DFT results

compound	space group	system	theory	remark	magnetic moment [μB per atom]	experiment
Rb4NiCo2O6	P-1	-	r2SCAN meta-GGA	-	0.00	-
CuFe₂Ca₃O₈	Pmmm	-	DFT (PBEsol)	-	0.48	-
AlFeRu₂	Fm3̄m	(110) in-plane biaxial strain of +1.6%	DFT-LDA	not the ground state	0.72	-
Ni₂Pt₂Fe₃Mn₃	P4mm	-	GAM	-	2.17	-
VMo₃S₈	P6̄m2	(0001) in-plane biaxial strain of -1.5%	rev-vdW-DF2+SOC	-	0.05	-
Mg2VO3	Immm	+2% uniaxial strain along [010]	TPSS	-	0.00	-
Fe3Sn	P63/mmc	+0.5% biaxial strain in the (10-10) plane	HSE06 hybrid DFT	doubtful: the cells may differ in a second way, such as a distortion that only some of them made, so their differences needn't come from the stated change	2.16	Fe3Sn (P63/mmc): net moment 1.7 μB/atom (at 2 K, by SQUID magnetometry, on a single crystal)
VTa₂HfO₈	C222	under 3 GPa	r2SCAN meta-GGA	-	0.23	-
L10 FePd	P4/mmm	-	r2SCAN meta-GGA	-	1.73	FePd (alloy, Fm-3m): saturation moment per atom 1.685 μB (magnetic induction)
TlHoSe₂	R3̄m	-	HISS	-	1.00	-
FeBaTeO₆	P312	-	r2SCAN meta-GGA	-	0.22	-
Ni₆FeW	P4/mmm	-	DFT-LDA	-	0.55	-
VSe	P6₃/mmc	uniaxially strained by +0.8% along [11̄00]	TM	not the ground state	1.38	-
CrLiTe₂	P3̄m1	up-up-down spin configuration	HSE06 hybrid DFT	-	0.25	-
Al₃U	Pm3̄m	-	HSEsol	not the ground state	0.69	-
Cr6FeCo5	Immm	-	DFT (PBEsol)	-	1.36	-
PdPtFe₆	Fm3̄m	uniaxially strained by +1% along [001]	DFT (PBEsol)	-	2.06	-
Ni₄PtMn	C2/m	-	r2SCAN meta-GGA	-	1.11	-
Co₄NiGe₂	R3̄m	(0001) in-plane biaxial strain of -1.5%	r2SCAN meta-GGA	-	0.39	-
UO₂Br	Cmcm	uniaxially strained by +0.8% along [100]	B3PW91	-	0.25	-
Ni₄PtFe	Cmmm	(100) in-plane biaxial strain of +4.5%	r2SCAN meta-GGA	-	1.10	-
Al₂NiNd	Cmcm	uniaxially strained by -1% along [001]	r2SCAN meta-GGA	-	0.89	-
CuNi	C2	-	WC	-	0.10	-
Bi₂Ag₃Ce	P3̄m1	-	DFT (PBEsol)	-	0.16	-